First-principles data

Compound & Space group & System & Method & Remark & Result & experiment \\
\hline
(110)-oriented YCuP surface & I41md & film 4.1 angstroms in thickness & r2SCAN+SOC & - & work function Φ 3.2 eV & - \\
(110)-oriented Sc2Au3Ag surface & P4mm & film 12.4 angstroms in thickness & SCAN+rVV10 & - & density of electronic states g(E) within roughly 0.2 eV on either side of the Fermi level 0.530 states/eV per atom & - \\
rocksalt CdO & - & Bi-on-Cd substitution, 1 out of 16 & DFT-PBEsol & - & substitution energy E_sub 0.3 eV & - \\
WMn2Si & Fm-3m & - & r2SCAN+SOC & doubtful & density of electronic states g(E) within roughly 0.2 eV on either side of the Fermi level 0.343 states/eV per atom & - \\
Ba3SnO & Imma & - & DFT-PBEsol & - & unit-cell parameter a 7.623 Å; unit-cell parameter b 10.78 Å; c 7.620 Å & a = 7.676, b = 10.856, c = 7.676 Å (single crystal, 100 K, single-crystal XRD, on the paper's own axes) \\
α-AgGaO2 & R-3m & Au-on-Ga substitution, 1 out of 7 & DFT-PBEsol & - & net spin magnetization integrated over the cell 2 μ_B; maximum spin magnetic moment on a single atom 0.807 μ_B & - \\
(11-20)-oriented CrTiHfN3 surface & P3m1 & film 9.2 angstroms in thickness & DFT-HSE06 & not the ground state; doubtful: the cells may be in different spin or electronic states, so their differences needn't come from the stated change & net magnetic moment μ 0.4 μ_B/atom & - \\
(110)-oriented TaPt8 surface & I4/mmm & film 11.8 angstroms in thickness & WC & - & computed band-gap energy 0.0 eV & - \\
MgGeAs2 & I-42d & Ta-on-Ge substitution, 1 out of 8 & DFT-r2SCAN & - & substitution energy E_sub 0.7 eV & - \\
Ti2Sn & P63/mmc & Zr-on-Ti substitution (14-fold site), 1 out of 24 & vdW-DF2 & doubtful: it includes the strain energy of another functional's geometry & substitution energy E_sub -0.2 eV & - \\
Sc3InAl4N8 & Pm & O-on-N substitution (site 3 of 8), doped with 6.25% oxygen & DFT-PBEsol & doubtful & net spin magnetization integrated over the cell 0.165 μ_B; maximum spin magnetic moment on a single atom 0.017 μ_B & - \\
cubic Hf3N4 & I-43d & As substituting for N, 1 in 16 & HSE12+SOC & - & computed widest DOS gap near the Fermi level E_F 2.207 eV; computed highest occupied to lowest unoccupied eigenvalue gap 2.207 eV & undoped Hf3N4 (I-43d): band gap = 1.8 eV (at an unstated temperature, by x-ray absorption and emission) \\